Calculations on aluminium (Al) with DFT-PBEsol yield a volume of 16.2 Å³ per atom. Measurements on it find a volume of 16.60 Å³/atom (diffraction).
With DFT-PBE, we obtain for Sn2Pb4S4TeSe [Amm2, no. 38] (biaxial ε∥ = +1%, (001) plane) a volume of 29.8 Å³ per atom.
Calculations on In2Au2SSe3 [C2, no. 5] with DFT (LDA) yield a volume of 24.2 Å³ per atom.
With DFT-PBEsol, we obtain for ordered In0.75Al0.25Sb [P3m1, no. 156] a volume of 33.2 Å³ per atom.
With PET-OMAD-S (machine-learned potential), we obtain for InNi2Sb [Pmn21, no. 31] (-1.5% strain applied along the [010] axis) a volume of 16.1 Å³ per atom.
With SCAN, we obtain for LaTiAl2O6 [I-42m] (at 1.5 GPa) a volume of 9.9 Å³ per atom.
Calculations on SiPb [I-4m2, no. 119] with DFT-PBE yield a volume of 24.7 Å³ per atom.
With DFT-r2SCAN, we obtain for ordered W0.75Mo0.25Si2 [P2/m, no. 10] (biaxial ε∥ = -1.5%, (010) plane) a volume of 13.1 Å³ per atom.
With DFT-r2SCAN, we obtain for gallium(III) arsenide (GaAs) a volume of 22.7 Å³ per atom. Experimentally, it has a volume of 22.59 Å³/atom (diffraction).
Calculations on LiAuBrI [P3m1, no. 156] with PBE+D3(BJ) yield a volume of 28.0 Å³ per atom.
With PET-OMat-S (machine-learned potential), we obtain for Sr2FeWO6 [Fm-3m] a volume of 12.9 Å³ per atom. Measurements on Sr2FeWO6 (P21/c) find a volume of 12.57 Å³/atom (diffraction).
Calculations on Ge11Sn [P3m1, no. 156] with r²SCAN+D3(BJ) yield a volume of 23.6 Å³ per atom.
Calculations on Al5PAs4 [R3m] with PET-OMat-S (machine-learned potential) yield a volume of 23.0 Å³ per atom.
With PBE+D3(BJ), we obtain for ordered Al0.25In0.75N [Pmm2, no. 25] a volume of 17.9 Å³ per atom.
With DFT-PBEsol, we obtain for MnCdSeTe [R3m, no. 160] (AFM, alternating (10-10) planes) a volume of 28.5 Å³ per atom.
With PET-OMat-S (machine-learned potential), we obtain for ordered Si0.5Ge0.125Sn0.375 [Cm, no. 8] a volume of 26.2 Å³ per atom.